Computed values

When Co$_6$PtGe$_4$ in P3m1 (+3% biaxial strain in (0001), no Poisson relaxation) is calculated with DFT (LDA), the net magnetic moment μ is 0.30 μB/atom.
When Rb8SeSTe2 in P2/m is calculated with hybrid DFT (HSE06), the unit-cell edge length a is 10.09 angstrom, the length of lattice vector b is 5.834 angstrom, the length of lattice vector c is 10.11 angstrom, the D$_{calc}$ is 3.109 g/cm³, the mean NN distance is 3.473 angstrom and the lattice parameter β (conventional cell) is 109.5 degrees.
We ran DFT (r2SCAN) on BaAg$_2$GeSe$_3$S in Cm ((010) in-plane biaxial strain of -0.75%) and found that its calculated band gap is 0.52 eV.
We ran hybrid DFT (HSE06) on stannite copper cadmium tin sulphide in I-42m and found that its calculated band gap is 1.23 eV. As measured, Cu2CdSnS4 (I-42m) has a band gap of 1.45 eV.
We ran PET-MAD-S 1.6 (machine-learned potential) on ordered Hf$_{0.25}$Zr$_{0.75}$Si$_2$ in Cm (Imm2 site ordering) and found that its energy relative to the Cm ordering is -0.193 meV atom⁻¹.
When Sb$_4$Te$_3$ in R-3m (-4.5% strain applied along the [11-20] axis) is calculated with hybrid DFT (HSE06), the ΔE vs. the undeformed cell is 12.20 meV atom⁻¹ and the uniaxial stress σ (positive in tension) is -2.630 GPa.
When Pd4Se in P-421c is calculated with DFT-PBEsol, the volume per atom is 15.4 Å^3/atom.
We ran AM05 on InGaAl8As4Bi6 in Pm (remark: doubtful: it includes the strain energy of another functional's geometry) and found that its ΔH$_f$ is -0.03 eV/atom.
We ran mBJ on ordered Sc$_{0.25}$Al$_{0.75}$N in R3m ((11-20) in-plane biaxial strain of -2.25%) and found that its average electron effective mass is 1.65 m_0.
When Sn$_2$GeS$_6$ in R-3 (P = 3 GPa) is calculated with rev-vdW-DF2, the reciprocal of the direction-averaged inverse hole effective mass is 0.591 m_0.
When L21 Ni$_2$VAl is calculated with vdW-DF-cx (remark: doubtful: it includes the strain energy of another functional's geometry), the ΔH$_f$ is -0.40 eV/atom.
When TiSHI in R3m is calculated with rVV10, the volume per atom is 18.0 Å^3/atom.
We ran rev-vdW-DF2 on LaZnGe in P63/mmc (remark: without LO-TO splitting) and found that its highest optical phonon frequency at Γ is 232 cm-1.
We ran DFT-PBEsol on NaLi$_2$Rh$_3$O$_6$ in R-3 and found that its reciprocal of the direction-averaged inverse hole effective mass is 2.437 m_0, its VRH shear modulus G is 41.82 GPa, its Young's modulus E in the Hill approximation is 112.3 GPa, its C$_{11}$ is 240.9 GPa and its C$_{12}$ is 85.17 GPa.
When Ba4Co4SiGe3 in I4mm is calculated with DFT (r2SCAN), the unit-cell edge length a is 5.650 angstrom, the length of lattice vector c is 20.27 angstrom, the D$_{calc}$ is 5.293 g/cm³, the mean NN distance is 2.620 angstrom, the min. Ge–1NN distance is 2.328 angstrom and the distance from germanium to the furthest atom in its first coordination sphere is 2.329 angstrom.
When ordered In$_{0.5}$Al$_{1.5}$BN$_3$ in P3m1 (P = 10 GPa) is calculated with DFT (r2SCAN), the average electron effective mass is 0.81 m_0.
When Pt$_2$AuAl in P4/mmm is calculated with MACE-MPA-0 (machine-learned potential), the lowest zone-centre optic mode frequency (negative when imaginary) is 52.60 cm-1.
When TiSn$_2$NbTe$_8$ in P3m1 is calculated with rVV10, the lowest zone-centre optic mode frequency (negative when imaginary) is 12.72 cm-1.
We ran DFT (r2SCAN) on LuNiPb in P6$_3$mc (P = 2 GPa) and found that its density of states within about 0.2 eV of the Fermi energy is 0.671 states/eV per atom.
When α-perfluoromethane in C2/c (P = 0.5 GPa) is calculated with DFT (LDA), the volume per atom is 9.6 Å^3/atom. When CF4 (C2/c) at ambient pressure is measured, the volume is 13.32 Å³/atom (diffraction).
We ran DFT (r2SCAN) on HfZrNb4Mo2C6 in Pm and found that its volume per atom is 12.5 Å^3/atom.
When NaH$_6$PO$_6$ in P2$_1$2$_1$2$_1$ (P = 7.5 GPa) is calculated with DFT-PBEsol, the static k value is 7.2.
We ran DFT (r2SCAN) on half-Heusler HfNiSn in F-43m and found that its calculated band gap is 0.48 eV. When it is measured, the band gap is 0.49 eV (roughly, above 200 K, from the activation of conduction, on a single crystal).
When HfSi$_6$C$_3$Ge$_4$ in R3m is calculated with PET-MAD-S 1.6 (machine-learned potential), the volume per atom is 17.0 Å^3/atom.